Calculated properties

Cd2SiGeO6 (R-3) was studied in PET-OMat-S (machine-learned potential), where its lowest Γ-point phonon frequency excluding acoustic modes (imaginary reported as negative) equals 89.39 cm-1. Within WC, Ga2In3AlN6 (Amm2) is found to have a calculated band gap Eg of 0.35 eV. AuSn2Sb2 (P-3m1) (at p = 2 GPa) was studied in r2SCAN meta-GGA, where its DOS within ~0.2 eV of EF equals 0.468 states/eV per atom. Within GFN1-xTB (tight binding), Al3P2As (P3m1) (uniaxial [0001] strain of +1.5%) is found to have a strain-induced change in total energy of 1.697 meV per atom and a σ (uniaxial, tension positive) of 1.684 GPa. Within DFT (PBE), NbCr3O8 (Pm) is found to have a formation energy of -2.08 eV/atom. AgY2Zn8In (Pmmm) was studied in r2SCAN meta-GGA (remark: doubtful: it includes the strain energy of another functional's geometry), where its formation energy equals -0.28 eV/atom. PdNi7 (C2/m) was studied in PET-OMat-S (machine-learned potential), where its formation energy equals 0.02 eV/atom. LiInCl2 (P4/mmm) was studied in PET-OMat-S (machine-learned potential) (remark: without LO-TO splitting), where its maximum zone-center phonon frequency (no LO-TO splitting) equals 205 cm-1. Within DFT (PBE), Dy2Fe12Al5 (R3m) is found to have a formation energy of -0.21 eV/atom. Within DFT (PBE), CdSeO3 (Pnma) is found to have a volume per atom of 12.4 Å³ per atom. Experimentally, it has a volume of 13.43 Å³/atom (298 K, diffraction). 4H-germanium (biaxial ε∥ = +2.25%, (10-10) plane) was studied in HSE06 hybrid DFT, where its calculated lowest direct bandgap equals 0.174 eV. MgZnO2 (P-4m2) (-2.4% biaxial strain in the (110) plane, other dimensions held) was studied in WC, where its hole eff. mass (directional harmonic avg.) equals 0.818 m_0. Sn4SSe2Te (Pm) was studied in PET-OMat-S (machine-learned potential) (remark: doubtful: it includes the strain energy of another functional's geometry), where its formation energy equals -0.38 eV/atom. VPtTe4 (P2/m) was studied in PBE+D3(BJ), where its distance from tellurium to the closest atom in its first coordination shell equals 2.675 angstrom and its maximum first-shell bond length around tellurium equals 2.740 angstrom. Cd6S3Se2Te (Cm) (under uniaxial strain of -1.5% in the [001] direction, other dimensions fixed) was studied in HSE06@PBE, where its calculated band gap Eg equals 1.36 eV. Within DFT (PBEsol), Mg3Pb (P63/mmc) (on the lattice of Mg3Ge) is found to have a nearest-neighbor distance averaged over all atoms of 2.933 angstrom and a ⟨dNN⟩ (Pb site, 9-fold coordination) of 3.050 angstrom.